crystal; space group; system; method; compression modulus [GPa]; observed
InSnCu2; P-3m1, trigonal; 2 + 2 superlattice; GGA-PBEsol; 92; -
NiIn2; I4/mcm, tetragonal; -; SevenNet-0 (machine-learned potential); 81; -
Ca4Pt4ZnCd; Pmmm, orthorhombic; 1 + 1 superlattice; PET-OMAD-S (machine-learned potential); 83; -
CsKAgF5; Pmmm, orthorhombic; 1 + 1 superlattice; PET-MAD-S 1.6 (machine-learned potential); 22; -
CrIrNi; P21/m; -; MACE-MPA-0 (machine-learned potential); 240; -
Ge2HfZrO6; Pc; 2 + 2 superlattice; SevenNet-l3i5 (machine-learned potential); 103; -
AlAg; P-6m2, hexagonal; 3 + 3 superlattice; EAM (force field); 93; -
Cu3FeSe2S2; Cmm2, orthorhombic; 1 + 1 superlattice; SevenNet-l3i5 (machine-learned potential); 29; -
BaCaCu2AsSb; Pmm2, orthorhombic; 2 + 2 superlattice; PET-OMat-S (machine-learned potential); 51; -
fluorite-type SnO2; -; -; PET-OMat-S (machine-learned potential); 175; SnO2 (P42/mnm): bulk modulus 212.3 GPa (single crystal, 298 K, ultrasonic pulse superposition)
InGa3PNAs2; Pm, monoclinic; 2 + 2 superlattice; PET-OMat-S (machine-learned potential); 70; -
Fe2Co4ZnSi; P4/nmm; 2 + 2 superlattice; GGA-PBEsol; 223; -